First-principles data

HfNbSe4 (P2/m), at 3 GPa / r2SCAN+D3(BJ) / cell volume per atom 21.8 A^3/atom
trigonal ordered HgS0.5Se0.5 (P3m1), -1.2% biaxial strain in the (0001) plane / LAK / cell volume per atom 29.2 A^3/atom
tetragonal Al2Ru (P4/mmm) / DFT-LDA / cell volume per atom 16.2 A^3/atom
cubic CoMo2 (Fm-3m), at 8 GPa / PET-OMAD-S (machine-learned potential) / cell volume per atom 14.7 A^3/atom
Mn5O8 (C2/m), -3.6% uniaxial strain along [010] / DFT (PBEsol) (remark: doubtful: this method may have relaxed the cell to another structure than the given one) / cell volume per atom 9.8 A^3/atom; vs measured: unstrained Mn5O8 (C2/m): volume = 10.42 Å³/atom (diffraction)
cubic ordered Mg0.5Zn0.5O (Fd-3m) / rigid-ion Morse (force field) / cell volume per atom 9.3 A^3/atom
B7N6P (I-4m2) / GFN1-xTB (tight binding) / cell volume per atom 6.7 A^3/atom
MoSeTe (P3m1) / PBE+D3(BJ) / cell volume per atom 21.9 A^3/atom
tetragonal ZnAuNiPd (P42/mmc) / DFT (PBEsol) (remark: doubtful: the cells may differ in a second way, such as a distortion that only some of them made, so their differences needn't come from the stated change) / cell volume per atom 13.7 A^3/atom
monoclinic NbWTe4 (P21/m) / optB88-vdW / cell volume per atom 27.6 A^3/atom
tetragonal ordered GeS0.5Te0.5 (P4/mmm) / DFT (r2SCAN) / cell volume per atom 23.4 A^3/atom
YLuTa2O8 (C2) / MACE-MPA-0 (machine-learned potential) / cell volume per atom 12.3 A^3/atom
Sn3Se2Te (I4/mmm) / PET-MAD-S 1.6 (machine-learned potential) / cell volume per atom 29.2 A^3/atom
anatase HfO2 (I41/amd) / rev-vdW-DF2 / cell volume per atom 13.8 A^3/atom; vs measured: HfO2 (P21/c): volume = 11.53 Å³/atom (diffraction)
Cd4Pb2S3Se3 (P3m1) / DFT (r2SCAN) / cell volume per atom 30.2 A^3/atom
HfTa2Fe (P4/mmm) / DFT-LDA / cell volume per atom 16.1 A^3/atom